With evGW@r2SCAN, we obtain for calcium molybdate [Cmcm] a calculated smallest direct gap of 7.051 eV. Experimentally, CaMoO4 (I41/a) has a band gap of 4.76 eV (single crystal, optical absorption edge).

Calculations on stannite CuMn2InSe4 with r2SCAN yield a volume of 25 Å³ per atom.

With LDA, we obtain for CrIrAu2 [P4/mmm] a density of states within about 0.4 eV of the Fermi level of 0.954 states/eV per atom, a spin polarisation near the Fermi level of 72.62 % and a largest spin moment on one atom of 2.971 μB.

With HSE06, we obtain for BaMgOPo [P63mc] (biaxially strained by +3% in the (0001) plane, cell otherwise fixed) a lowest optical phonon at the zone centre (negative if imaginary) of 31.16 cm⁻¹.

With PBEsol, we obtain for Na2HgBr2Cl2 [Cmmm] a static dielectric constant of 7.

With PBEsol, we obtain for beta-beryllia (at 2.5 gigapascals) a calculated smallest direct gap of 7.193 eV. When BeO (wurtzite, P63mc) at ambient pressure is measured, the band gap is 10.6 eV.

With r2SCAN, we obtain for Ga2SiS [I-42d] a lowest optical phonon at the zone centre (negative if imaginary) of 85.17 cm⁻¹.

Calculations on PdNi2Zn [P4/mmm] with PBEsol yield a net magnetic moment of 0.3 μB per atom.

With HSE06, we obtain for Al4NPAs2 [P-42m] (-1% biaxial strain in the (001) plane) a volume of 18 Å³ per atom.

Calculations on Pt2Ge [I4/mmm] with r2SCAN (remark: without LO-TO splitting) yield a highest zone-center phonon frequency of 224 cm⁻¹.

Calculations on Mg2SnGeAs3P [P1] with PBEsol yield a formation energy of -0.3 eV per atom.

Calculations on Nb2TaMo [Pmmm] (in the unit cell of Nb2WMo) with WC yield a calculated band gap of 0.0 eV.

Calculations on Sn3TeSeI2 [Cm] with r2SCAN yield a volume of 37 Å³ per atom.

With PBEsol, we obtain for LaGa2AlSb4 [C2/m] a density of states within about 0.2 eV of the Fermi level of 0.533 states/eV per atom.

Calculations on SrPtO3 [Imma] (+1% biaxial strain parallel to (100)) with PBEsol yield an energy relative to the unstrained cell of 2.369 meV/atom and a mean in-plane stress, positive in tension of 3.041 GPa.

With MACE-MPA-0 (machine-learned potential), we obtain for TiNbC2 [Pmm2] (remark: doubtful: the cell is unstable against strain in DFT) a bulk modulus of 285 GPa.